{"formula": "manganese(II) bromide", "sg": "P-3m1, No. 164", "xc": "revPBE+D3", "remark": "D3 may have made this false", "calculated band gap [eV]": 2.01, "experiment": "MnBr2 (P-3m1): band gap = 4.4 eV (film, 1 layer, 1.7 K, scanning tunnelling spectroscopy)"}